Simulation summary

| crystal | symmetry | system | theory | result | measured |
|---|---|---|---|---|---|
| NaBaAgSnS<sub>4</sub> | I-4 | at 2 gigapascals | DD-PBE0+SOC | calculated smallest direct gap 3.048 eV | - |
| BaMnAs | P4/nmm | on the lattice of BaMnP | r2SCAN | electronic density of states near the Fermi level (within about 0.2 eV) 0.747 states/eV per atom; spin polarisation in the vicinity of the Fermi level 13.69 %; maximum local spin moment 3.189 Bohr magnetons | - |
| Hf2MoPt | Fm-3m | - | PBEsol+DMFT | max. long-lived d moment (PM state) 0.057 Bohr magnetons; largest equal-time local magnetic moment of any d shell 1.641 Bohr magnetons; quasiparticle mass renormalization 1.021 | - |
| Si2S3 | R-3m | - | r2SCAN+rVV10+SOC | electronic density of states near the Fermi level (within about 0.2 eV) 0.166 states/eV per atom | - |
| MoVS2Se2 | P3m1 | at 2 GPa | r2SCAN | total magnetic moment per atom 0.16 μB/atom | - |
| RhNiAl2 | Fm-3m | - | LDA | ΔE<sub>f</sub> -0.85 eV per atom | - |
| VBiO<sub>5</sub> | C2/c | +0.75% (001) biaxial strain | r2SCAN | longest Bi–X distance (X = first-shell neighbor) 2.127 Å; strain perpendicular to the (001) plane -0.372 % | - |
| Tl<sub>3</sub>In<sub>2</sub>P<sub>3</sub>S<sub>3</sub> | Pmm2 | - | HSE06 | calculated band gap E<sub>g</sub> 0.77 eV | - |
| rhombohedral potassium niobate | - | - | WC | average volume per atom 12.8 Å³ per atom | KNbO3 (P4mm): volume 12.98 Å³/atom (diffraction) |
| LiCaRuGa<sub>3</sub> | R3m | - | HSE06 | calculated band gap E<sub>g</sub> 0.00 eV | - |
| TiPdZn<sub>2</sub> | F-43m | - | PET-MAD-S 1.6 (machine-learned potential) | isotropic shear modulus μ (Hill approximation) 39.19 GPa; Young's modulus E in the Hill approximation 107.0 GPa; stiffness matrix element C11 152.1 GPa; stiffness matrix element C12 122.9 GPa; stiffness matrix element C44 73.99 GPa; Poisson's ratio (Voigt–Reuss–Hill average) 0.365 | - |
| TaNbMo<sub>4</sub> | P-3m1 | - | GAM | ΔE<sub>f</sub> -0.09 eV per atom | - |